{"compound": "delta-AuSn (10-10)", "system": "15.0 Å film", "method": "DFT-PBEsol", "work function Φ [eV]": 4.25}
{"compound": "NbMo3O8 (niobium molybdenum oxide)", "system": "ultrathin sheet", "method": "DFT-PBEsol", "work function Φ [eV]": 7.26}
{"compound": "MoCrSiGe (001)", "space_group": "P21, #4", "system": "14.5 Å film", "method": "DFT-PBEsol", "work function Φ [eV]": 4.13}
{"compound": "GeBi2Te4", "space_group": "R3m, #160", "system": "ultrathin sheet, 2 layers", "method": "DFT (LDA)", "remark": "doubtful", "work function Φ [eV]": 4.42}
{"compound": "2H-TaS2", "system": "ultrathin sheet, 3 layers", "method": "DFT-PBE", "work function Φ [eV]": 6.01, "experimental value": "TaS2 (P63/mmc): work function 5.6 eV"}
{"compound": "orthorhombic PdSe2 (100)", "space_group": "Pbca, #61", "system": "12.6 Å film", "method": "DFT-PBEsol", "work function Φ [eV]": 5.09, "experimental value": "PdSe2 (puckered pentagonal layered, Pbca): work function 4.88 eV (film, 20 layers, Kelvin probe force microscopy)"}
{"compound": "ordered Zr0.5Ti0.5N (010)", "space_group": "Pmmn, #59", "system": "8.8 Å film", "method": "DFT-PBE", "work function Φ [eV]": 2.24}
{"compound": "WReS3Te", "space_group": "P21/m, #11", "system": "ultrathin sheet, 2 layers", "method": "DFT-r2SCAN", "work function Φ [eV]": 3.94}